formula, space group, case, functional, remark, result, experiment
tetragonal Rh3Zn, I4/mmm, -, r2SCAN+D3(BJ)-ATM, -, N(E) within ~0.4 eV of E_F 0.801 states/eV per atom, -
orthorhombic Ti2Rh, Cmcm, "neutral Rh vacancy (VRh), 36-atom cell", DFT (PBEsol), -, N(E) within ~0.4 eV of E_F 0.927 states/eV per atom, -
triclinic TiZn2Al5, P-1, -, PET-OMAD-S (machine-learned potential), -, volume 15.5 Å³ per atom, -
delafossite CuInO2, -, "Pd replacing In (PdIn), 1 in 7", r2SCAN meta-GGA, -, total magnetic moment per cell 1 μ_B; max. atomic spin moment m_s 0.739 μ_B, -
InAl3P3As, Amm2, "Sb substituting for P (next to 3 Al and 1 In), 1 in 12", DSH+SOC, -, computed width of the largest electronic gap close to E_F 1.728 eV; computed energy gap between occupied and unoccupied states 1.728 eV, -
orthorhombic MgCd2S3(001), Immm, 11.3 Å film, HSE06 hybrid DFT, -, ionization potential 5.88 eV, -
monoclinic Li3Al2GaO6, C2/m, -, DFT (PBEsol), -, crystallographic density D_x 3.998 g/cc; ⟨d_NN⟩ 1.966 Å; a-axis length 4.923 Å; b lattice parameter 8.526 Å; c 5.035 Å; interaxial angle β in the conventional cell 109.0 degrees, -
O'3-NaNiO2, -, -, DFT (PBEsol), -, N(E) within ~0.2 eV of E_F 0.251 states/eV per atom; Fermi velocity averaged over the Fermi surface 1.375 10⁵ m/s; spin polarization P close to the Fermi level 87.06 %; max. atomic spin moment m_s 0.701 μ_B, "ordered moment 1 μB (monoclinic Jahn-Teller distorted layered structure, powder, for Ni, neutron diffraction)"
orthorhombic MgCdHg3Te5(010), Imm2, 4.6 Å film, r2SCAN meta-GGA, -, electron affinity (EA) 3.71 eV, -
monoclinic InSnI3(110), C2/m, 8.6 Å film, HISS+SOC, -, ionization potential 6.12 eV, -
ScIrBi, F-43m, -, r2SCAN meta-GGA, -, N(E) within ~0.2 eV of E_F 0.809 states/eV per atom; Fermi velocity averaged over the Fermi surface 4.116 10⁵ m/s, -
orthorhombic Hf5IrGa2, Fmmm, "neutral Hf vacancy (VHf) (6-fold site), 32-atom cell, from the pure elements", DFT (PBEsol), -, defect formation energy 2.77 eV, -
trigonal SnPt3Se8, P-3m1, "neutral Pt vacancy (VPt) (site 2 of 2), 36-atom cell, from the pure elements", r2SCAN+D3(BJ), -, defect formation energy 3.47 eV, -
hexagonal FeCoSi(10-10), P-62m, 20.3 Å film, DFT (PBEsol), -, ⟨d_NN⟩ 2.275 Å; slab thickness between the outermost nuclei 18.78 Å; shortest interatomic distance 2.213 Å, -
triclinic BaMnP2O7, P-1, "neutral P vacancy (VP) (site 1 of 2), 44-atom cell", r2SCAN meta-GGA, -, computed width of the largest electronic gap close to E_F 0.720 eV; computed energy gap between occupied and unoccupied states 0.720 eV, -
trigonal Fe2Ni7, P-31m, -, BEEF-vdW, -, magnetic moment per atom 1.08 μB/atom, -
monoclinic InAl2Sb3(100), C2, 13.3 Å film, HSE06 hybrid DFT, -, ionization potential 5.09 eV, -
triclinic In6AlPSb6, P1, "Hg replacing In (HgIn) (site 3 of 3), 1 in 12", MS-B86bl, doubtful: it includes the strain energy of another functional's geometry, substitution energy 0.64 eV, -
hexagonal LaScCu4(10-10), P6/mmm, 14.6 Å film, r2SCAN+rVV10, -, N(E) within ~0.2 eV of E_F 0.621 states/eV per atom, -
1T-NbS2, -, "Ni replacing Nb (NiNb), 1 in 9", r2SCAN+D3(BJ), -, N(E) within ~0.4 eV of E_F 0.486 states/eV per atom, -
trigonal Mn2Rh3Sb(10-10), P-3m1, 11.3 Å film, HSEsol, -, computed electronic band gap 0.00 eV, -
BaCo2Si2, -, "(101)-oriented slab, about 11 Å thick (on the ordered crystal's own axes), with Pb for the outermost Si", BEEF-vdW, -, vacuum work function 4.13 eV, -
monoclinic BaPt4As6, C2/c, "Si replacing As (SiAs) (site 1 of 3), 8.33% Si", r2SCAN meta-GGA, -, a-axis length 8.751 Å; b lattice parameter 8.361 Å; c 12.05 Å; ⟨d⟩ from the doped site to its 4 NNs 2.442 Å; relative change in volume per atom -0.413 %, -
tetragonal Y2AuSi2, P4/mbm, -, r2SCAN meta-GGA, -, volume 20.3 Å³ per atom, -
K2MgGeS4, C2, "(100) surface, 10.6 Å film", HISS+SOC, -, electron affinity (EA) 2.72 eV, -
δ-Al3Ni2, P-3m1, "Sb replacing Al (SbAl) (6-fold site), 1 in 18", r2SCAN meta-GGA, doubtful, substitution energy 1.42 eV, -
rhombohedral TaBi6O12, R-3, "neutral He interstitial (He_i), 38-atom cell, from the pure elements", HSE06 hybrid DFT, doubtful: it includes the strain energy of another functional's geometry, defect formation energy -0.43 eV, -
monoclinic Hf2Zr2VN5, C2/m, -, PET-OMat-S (machine-learned potential), -, volume 11.4 Å³ per atom, -
L12-ordered Au3Cu, -, "Cr replacing Au (CrAu), 1 in 24", r2SCAN meta-GGA, -, substitution energy -0.11 eV, -
tetragonal Sr2Sb2Te, I4/mmm, -, r2SCAN meta-GGA, -, volume 33.8 Å³ per atom, -
rhombohedral Fe2Ni5(11-20), R-3m, 4.9 Å film, r2SCAN meta-GGA, -, surface formation energy 2.42 J/m², -
γ2-Mn5Al8, R3m, "Ta replacing Mn (TaMn) (next to 7 Al and 5 Mn), 1 in 10", HSE06 hybrid DFT, -, N(E) within ~0.4 eV of E_F 0.359 states/eV per atom; spin polarization P close to the Fermi level -13.52 %; total magnetic moment per cell 29.37 μ_B; max. atomic spin moment m_s 3.800 μ_B, -